Computed values

Crystal	Symmetry	Case	Theory	Remark	Result	experimental value
VSnSe4	P3m1, #156	-1% biaxial strain in the (0001) plane	PBE+D3(BJ)	-	cell length a 3.608 Å; unit-cell parameter c 11.91 Å; density 6.005 g/cm3; ⟨dNN⟩ 2.603 Å; shortest Se nearest-neighbour distance 2.533 Å; longest Se bond length in the first coordination shell 2.674 Å	-
SnSi7C4Ge4	P3m1	-1.6% biaxial strain in the (0001) plane	GGA-PBEsol	-	cell length a 3.473 Å; unit-cell parameter c 23.96 Å; density 4.339 g/cm3; ⟨dNN⟩ 2.062 Å; shortest Ge nearest-neighbour distance 2.274 Å; longest Ge bond length in the first coordination shell 2.388 Å	-
Rb3MnCu2F9	P4/mmm	-	PBE+U	-	cell length a 4.218 Å; unit-cell parameter c 12.50 Å	-
Cd5S2SeTe2	R3m, #160	-2% biaxial strain in the (0001) plane	GGA-PBEsol	-	cell length a 4.257 Å; unit-cell parameter c 54.31 Å; density 5.613 g/cm3; ⟨dNN⟩ 2.612 Å; shortest Cd nearest-neighbour distance 2.522 Å; longest Cd bond length in the first coordination shell 2.807 Å	-
Sn2Ge2SSe3	Pm, #6	-2% biaxial strain in the (001) plane	r2SCAN+rVV10	-	cell length a 4.480 Å; lattice constant b 3.835 Å; unit-cell parameter c 11.28 Å; density 5.586 g/cm3; ⟨dNN⟩ 2.573 Å; shortest Se nearest-neighbour distance 2.565 Å	-
Hf2CoPtSi4	Pm, #6	+1.5% biaxial strain in the (001) plane	DFT-LDA	-	cell length a 6.089 Å; lattice constant b 3.012 Å; unit-cell parameter c 6.635 Å; density 9.873 g/cm3; ⟨dNN⟩ 2.443 Å; shortest Hf nearest-neighbour distance 2.611 Å	-
AgCu2Sn	Pmn2_1, #31	+0.5% biaxial strain in the (001) plane	GGA-PBEsol	-	cell length a 4.460 Å; lattice constant b 5.050 Å; unit-cell parameter c 5.486 Å; density 9.507 g/cm3; ⟨dNN⟩ 2.708 Å; shortest Cu nearest-neighbour distance 2.686 Å	-
TiHfCN	P4/mmm, #123	-	GGA-PBEsol	-	cell length a 3.152 Å; unit-cell parameter c 4.370 Å; density 9.654 g/cm3; ⟨dNN⟩ 2.185 Å; shortest Hf nearest-neighbour distance 2.185 Å; longest Hf bond length in the first coordination shell 2.229 Å	-
zirconium silicate	C2, #5	-	GGA-PBEsol	doubtful	cell length a 5.845 Å; lattice constant b 10.12 Å; unit-cell parameter c 9.466 Å; Zr-site bond length averaged over the 4 nearest neighbours 1.937 Å	-
BaMn7O12	Im-3, #204	-	PBE+U	-	cell length a 7.590 Å	-
Lu2Ni3B2C4	Cmmm, #65	-	GGA-PBE	-	cell length a 7.401 Å; lattice constant b 8.019 Å; unit-cell parameter c 3.516 Å	-
MgY2O4	I4/mmm, #139	-	r2SCAN meta-GGA	-	cell length a 3.762 Å; unit-cell parameter c 11.77 Å; density 5.305 g/cm3; ⟨dNN⟩ 2.030 Å	-
Ti3VO8	P-4m2, #115	+0.8% uniaxial strain along [001]	GGA-PBE	-	cell length a 3.779 Å; unit-cell parameter c 9.708 Å; density 3.864 g/cm3; ⟨dNN⟩ 1.936 Å; shortest Ti nearest-neighbour distance 1.939 Å; longest Ti bond length in the first coordination shell 2.031 Å	-
Au3In2	P-3m1	-	GGA-PBEsol	-	cell length a 4.591 Å; unit-cell parameter c 5.662 Å; density 13.18 g/cm3; ⟨dNN⟩ 2.781 Å	a = 4.537, c = 5.659 Å (X-ray diffraction)
LaPd2	P6/mmm, #191	+2% biaxial strain in the (0001) plane	GGA-PBEsol	-	cell length a 4.573 Å; unit-cell parameter c 3.640 Å; density 8.861 g/cm3; ⟨dNN⟩ 2.829 Å; shortest La nearest-neighbour distance 3.207 Å; longest La bond length in the first coordination shell 3.207 Å	-
Sn2S3Se	P3m1	-	PBE+D3(BJ)	-	cell length a 3.706 Å; unit-cell parameter c 11.70 Å; density 4.923 g/cm3; ⟨dNN⟩ 2.609 Å	-
Hf2ZrO6	I4/mmm, #139	at 8 GPa	GGA-PBEsol	-	cell length a 3.537 Å; unit-cell parameter c 15.00 Å; density 9.630 g/cm3; ⟨dNN⟩ 2.165 Å; Zr-site bond length averaged over the 8 nearest neighbours 2.167 Å	-
Sc2GaN3	Immm, #71	at 10 GPa	GGA-PBE	-	cell length a 3.099 Å; lattice constant b 4.439 Å; unit-cell parameter c 9.185 Å; density 5.301 g/cm3; ⟨dNN⟩ 2.161 Å; shortest Ga nearest-neighbour distance 2.149 Å	-
MgNi2P	Pnma, #62	-0.5% uniaxial strain along [001]	GGA-PBEsol	-	cell length a 6.396 Å; lattice constant b 6.285 Å; unit-cell parameter c 4.946 Å; density 5.769 g/cm3; ⟨dNN⟩ 2.318 Å; shortest Ni nearest-neighbour distance 2.226 Å	MgNi2P (Pnma): a = 6.477, b = 6.364, c = 5.001 Å (Guinier X-ray powder diffraction, on the paper's own axes)
Mg2TiGeO6	R3, #146	-	GGA-PBEsol	-	cell length a 5.017 Å; unit-cell parameter c 13.76 Å; density 4.403 g/cm3; ⟨dNN⟩ 1.903 Å; shortest Ge nearest-neighbour distance 1.853 Å; longest Ge bond length in the first coordination shell 1.993 Å	-
CoNiCu	Cm, #8	-1% uniaxial strain along [010]	GGA-PBEsol	-	cell length a 9.148 Å; lattice constant b 2.435 Å; unit-cell parameter c 5.955 Å; density 9.400 g/cm3; ⟨dNN⟩ 2.416 Å; shortest Co nearest-neighbour distance 2.390 Å	-
ordered GaSe0.5S0.5	P3m1, #156	+2% uniaxial strain along [11-20]	PBE+D3(BJ)	-	cell length a 3.700 Å; unit-cell parameter c 31.10 Å; density 4.459 g/cm3; ⟨dNN⟩ 2.416 Å; shortest S nearest-neighbour distance 2.377 Å; longest S bond length in the first coordination shell 2.393 Å	-
ordered NiGe0.5Si0.5	Pmc2_1, #26	+1.5% uniaxial strain along [100]	GGA-PBEsol	-	cell length a 3.438 Å; lattice constant b 5.595 Å; unit-cell parameter c 5.195 Å; density 7.248 g/cm3; ⟨dNN⟩ 2.292 Å; shortest Ge nearest-neighbour distance 2.317 Å	-
HfAg5Sn2	Pmm2, #25	-	r2SCAN meta-GGA	-	cell length a 4.707 Å; lattice constant b 5.890 Å; unit-cell parameter c 5.613 Å; density 10.19 g/cm3; ⟨dNN⟩ 2.914 Å; shortest Hf nearest-neighbour distance 2.953 Å	-
AlBN2	P-6m2, #187	-	PBE+D3(BJ)	-	cell length a 2.869 Å; density 2.238 g/cm3; ⟨dNN⟩ 1.657 Å; shortest Al nearest-neighbour distance 1.657 Å; longest Al bond length in the first coordination shell 1.657 Å	-
zinc telluride	P6_422, #181	+1.5% biaxial strain in the (0001) plane	GGA-PBEsol	-	cell length a 4.330 Å; unit-cell parameter c 9.451 Å; density 6.265 g/cm3; ⟨dNN⟩ 2.677 Å; shortest Te nearest-neighbour distance 2.677 Å; longest Te bond length in the first coordination shell 2.677 Å	unstrained ZnTe (F-43m): density 5.64 g/cm³ (300 K)
monoclinic ZrO2	P21/c	+1.5% uniaxial strain along [010]	GGA-PBEsol	-	cell length a 5.091 Å; lattice constant b 5.290 Å; unit-cell parameter c 5.255 Å; density 5.861 g/cm3; ⟨dNN⟩ 2.088 Å; shortest Zr nearest-neighbour distance 2.056 Å	ZrO2 (P21/c): a = 5.151, b = 5.212, c = 5.317 Å (high-resolution neutron powder diffraction, on the paper's own axes); unstrained ZrO2 (α, P21/c): density 5.68 g/cm³
ordered WS1.5Se0.5	-	2D form	GGA-PBEsol	-	cell length a 3.177 Å; lattice constant b 5.497 Å; ⟨dNN⟩ 2.418 Å; thickness between the outermost atoms 3.291 Å; shortest W nearest-neighbour distance 2.392 Å; longest W bond length in the first coordination shell 2.525 Å	-
InGa3S4	P3m1	-	PBE+D3(BJ)	-	cell length a 3.653 Å; unit-cell parameter c 15.65 Å; density 4.153 g/cm3; ⟨dNN⟩ 2.392 Å	-
InYAl2N4	P-42m, #111	+0.5% biaxial strain in the (110) plane	GGA-PBE	-	cell length a 4.721 Å; unit-cell parameter c 4.924 Å; density 4.747 g/cm3; ⟨dNN⟩ 2.017 Å; shortest Al nearest-neighbour distance 1.952 Å; longest Al bond length in the first coordination shell 1.960 Å	-
InMnZrF7	Cmcm, #63	-	PBE+U	-	cell length a 6.775 Å; lattice constant b 11.14 Å; unit-cell parameter c 8.375 Å	-
NbNiAl2	I-4m2	-	GGA-PBEsol	-	cell length a 3.773 Å; unit-cell parameter c 8.091 Å; density 5.926 g/cm3; ⟨dNN⟩ 2.668 Å	-